{"formula": "F3FeIn", "sg": "Pm-3m, no. 221", "case": "Rh dopant on a Fe site (RhFe), 1 in 7", "xc": "r²SCAN", "remark": "doubtful: the cells may differ in a second way, such as a distortion that only some of them made, so their differences needn't come from the stated change", "density of states within about 0.4 eV of the Fermi energy [states/eV per atom]": 0.214}
{"formula": "Sb2Se3Sn6Te", "sg": "P-1, no. 2", "case": "P dopant on a Se site (PSe) (site 2 of 2), 1 in 9", "xc": "r2SCAN+rVV10+SOC", "remark": "doubtful: the cells may differ in a second way, such as a distortion that only some of them made, so their differences needn't come from the stated change", "density of states within about 0.4 eV of the Fermi energy [states/eV per atom]": 0.377}
{"formula": "Bi2S3Sb2Te3", "sg": "P2/m, no. 10", "xc": "HSE06+D3", "atomic volume [Å3/atom]": 29.8}
{"formula": "FNiO2", "sg": "C2221, no. 20", "case": "(110) surface plane, 11.9 Å film", "xc": "PBEsol", "vacuum work function [eV]": 6.42}
{"formula": "Sn2Se3 (tin sesquiselenide)", "sg": "R-3m, no. 166", "case": "neutral Sn vacancy (VSn), 35-atom cell", "xc": "r2SCAN+D3(BJ)", "density of states within about 0.4 eV of the Fermi energy [states/eV per atom]": 0.288}
{"formula": "CaLaP2Pd5", "sg": "P4/mmm, no. 123", "case": "Hf dopant on a Ca site (HfCa), 1 in 4", "xc": "PBEsol", "density of states within about 0.4 eV of the Fermi energy [states/eV per atom]": 0.301}
{"formula": "Sc2Zr2Ag", "sg": "I4/mmm", "case": "(110) surface, 4.5 Å film", "xc": "r2SCAN+D3(BJ)", "E_surf [J m⁻²]": 1.48}
{"formula": "Mg2SSe4Zn3", "sg": "Cm, no. 8", "case": "(010) surface plane, 8.1 Å film", "xc": "MS1", "theoretical band gap [eV]": 2.88}
{"formula": "BiCaCu", "sg": "P63mc, no. 186", "case": "(10-10) surface plane, 15.9 Å film", "xc": "PBEsol", "vacuum work function [eV]": 3.96}
{"formula": "Sb3Sc10Sn3", "sg": "P31m, no. 157", "xc": "LDA", "density of states within about 0.4 eV of the Fermi energy [states/eV per atom]": 0.875}
{"formula": "Ca3InRh8", "sg": "R3m, no. 160", "case": "Pt dopant on a Rh site (PtRh) (site 2 of 4), 1 in 32", "xc": "AM05", "remark": "doubtful: it includes the strain energy of another functional's geometry", "substitution energy [eV]": -1.01}
{"formula": "CsNaPo", "sg": "P4/nmm, no. 129", "case": "(100) surface plane, 10.7 Å film", "xc": "PBEsol", "VBM depth below vacuum [eV]": 3.58}
{"formula": "Hf4S4SeTe3", "sg": "P3m1, no. 156", "xc": "r2SCAN+D3(BJ)", "unit-cell parameter a [angstrom]": 3.752, "c-axis lattice parameter [angstrom]": 25.22}
{"formula": "CuSiY", "sg": "Pmmm, no. 47", "case": "neutral Y vacancy (VY) (next to 4 Cu and 8 Si), 24-atom cell, from the pure elements", "xc": "PET-OMAD-S (machine-learned potential)", "defect formation enthalpy ΔH_f [eV]": 4.63}
{"formula": "rutile vanadium dioxide", "sg": "P42/mnm, no. 136", "case": "(100) surface plane, 11.3 Å film", "xc": "PBEsol+U", "remark": "doubtful: it includes the strain energy of another functional's geometry", "E_surf [J m⁻²]": 0.35}
{"formula": "Ba2HfOS3", "sg": "Immm, no. 71", "case": "(010) surface plane, 10.0 Å film", "xc": "PBEsol", "E_surf [J m⁻²]": 0.64}
{"formula": "In2NiPd", "sg": "Fm-3m, no. 225", "case": "(110) surface plane, 4.5 Å film", "xc": "r²SCAN", "E_surf [J m⁻²]": 0.95}
{"formula": "Ga2Nb2Ti", "case": "thin film exposing the (100) face, about 14 Å thick (on the ordered crystal's own axes), with Ge for the outermost Ga", "xc": "HSE06", "remark": "doubtful", "vacuum work function [eV]": 4.16}
{"formula": "AsI6Li2Tl", "case": "thin film exposing the (11-20) face, about 11 Å thick (on the ordered crystal's own axes), with Br for the outermost I", "xc": "PBEsol", "remark": "doubtful: a label or description may not fit the structure that was computed", "EA [eV]": 4.40}
{"formula": "LiAgCl2", "sg": "I-42d", "case": "neutral Cl vacancy, 32-atom cell", "xc": "PBEsol", "theoretical HOMO-LUMO energy gap ΔE_HL [eV]": 0.042}
{"formula": "Ca2IrRuSn4", "sg": "Amm2, no. 38", "case": "Ag dopant on an Ir site (AgIr), 1 in 4", "xc": "r2SCAN+rVV10", "remark": "doubtful: it includes the strain energy of another functional's geometry", "substitution energy [eV]": 1.04}
{"formula": "Na4SnSe4", "sg": "P-421c", "case": "(001) surface, 10.9 Å film", "xc": "HSEsol", "VBM depth below vacuum [eV]": 6.30}
{"formula": "Ag2Bi2O2SSe", "sg": "P4mm, no. 99", "case": "Cl dopant on a S site (ClS), 1 in 4", "xc": "EV93", "theoretical max. energy gap near E_F [eV]": 0.757, "theoretical HOMO-LUMO energy gap ΔE_HL [eV]": 0.000}
{"formula": "BaMgGe", "sg": "P213", "xc": "PBEsol", "compression modulus [GPa]": 30}
{"formula": "Pt2Rh7", "sg": "P-31m, no. 162", "case": "(0001) surface plane, 13.2 Å film", "xc": "r²SCAN", "density of states within about 0.2 eV of the Fermi energy [states/eV per atom]": 1.518}
{"formula": "CoRuTa10W8", "sg": "I4/mmm, no. 139", "xc": "PBEsol", "atomic volume [Å3/atom]": 16.2}
{"formula": "K2NaO4Sb", "sg": "I-4, no. 82", "case": "neutral Sb vacancy (VSb), 32-atom cell, from the pure elements", "xc": "MACE-MPA-0+D3(BJ) (machine-learned potential)", "defect formation enthalpy ΔH_f [eV]": 11.63}
{"formula": "Pd4Cu3Sn2", "sg": "C2/m", "xc": "PBEsol", "atomic volume [Å3/atom]": 14.7}
{"formula": "Ag5La", "sg": "F-43m, no. 216", "case": "neutral antisite Ag on the La sublattice (AgLa), 24-atom cell, La-rich", "xc": "r²SCAN", "defect formation enthalpy ΔH_f [eV]": 2.47}
{"formula": "U3O8 (triuranium octaoxide)", "sg": "Cmcm, no. 63", "case": "Er dopant on a U site (ErU) (site 1 of 3), 1 in 12", "xc": "HSE06", "remark": "doubtful", "theoretical max. energy gap near E_F [eV]": 1.746, "measured": "U3O8 (Amm2): band gap 1.89 eV (film, UV-vis spectroscopy)"}
{"formula": "Cu5Ge", "sg": "R32", "case": "neutral N interstitial, 24-atom cell", "xc": "r²SCAN", "density of states within about 0.4 eV of the Fermi energy [states/eV per atom]": 0.273}
{"formula": "monoclinic zirconium dioxide", "case": "Gd dopant on a Zr site (GdZr), 1 in 8", "xc": "PBEsol", "remark": "doubtful", "total spin moment per cell [μB]": 6.22, "maximum local spin moment [μB]": 6.758}